Computed values

As measured, CrSb (B8_1 (NiAs type), P63/mmc) has an ordered moment of 2.7 μB (for Cr, given as 2S, below Neel point, neutron diffraction). r2SCAN meta-GGA predicts that zincblende chromium antimonide has a density of states within about 0.4 eV of the Fermi energy of 0.422 states/eV per atom, a spin polarisation near the Fermi level of 98.08 % and a maximum site-projected spin moment of 3.509 μ_B. r2SCAN meta-GGA predicts that PbSi3CGe3 (R3m) (external pressure of 3 GPa) has a unit-cell edge length a of 7.537 angstrom, a unit cell dimension c of 9.468 angstrom, a density of 5.577 g/cc, a mean nearest-neighbour (NN) spacing of 2.176 angstrom, a minimum first-shell distance around Si of 1.991 angstrom and a maximum first-shell bond length around silicon of 1.991 angstrom. MACE-MPA-0 (machine-learned potential) gives Sc3LaO6 (R3) an incompressibility of 136 GPa. r2SCAN+rVV10 predicts that FePd2Pt (Pmmm) has a ΔE_f of -0.1 eV atom⁻¹. PBEsol+D3(BJ) gives Ba3CaMg2B3O9F3 (R3) a calculated E_g of 3.8 eV. WC gives BaK2S2 (P-3m1) (-0.5% [11-20] uniaxial strain) an electron effective mass of 0.32 m₀. In experiments on unstrained NiS (P63/mmc), the volume is 13.71 Å³/atom (300 K, diffraction). PET-OMat-S (machine-learned potential) predicts that NiAs-type nickel(II) sulfide (+1.2% biaxial strain parallel to (11-20)) has a volume of 13 A^3/atom. PET-MAD-S 1.6 (machine-learned potential) gives In4BAl3N8 (Cm) a ΔE_f of -0.5 eV atom⁻¹. DFT-LDA gives WMoC2 (Pmm2) (remark: doubtful: it includes the strain energy of another functional's geometry) a ΔE_f of -0.3 eV atom⁻¹. HSEsol gives iron(III) fluoride (FeF3) (Pm-3m) (+1.6% biaxial strain parallel to (001)) a calculated E_g of 3.4 eV. Experiment gives MnI2 (trigonal, P-3m1) an ordered moment of 4.6 μB (for Mn, 1.3 K). rev-vdW-DF2 predicts that MnI2 (C2/m) has a maximum site-projected spin moment of 4.295 μ_B. DFT (PBEsol) gives Ge3SiO8 (C2/m) a volume of 9 A^3/atom.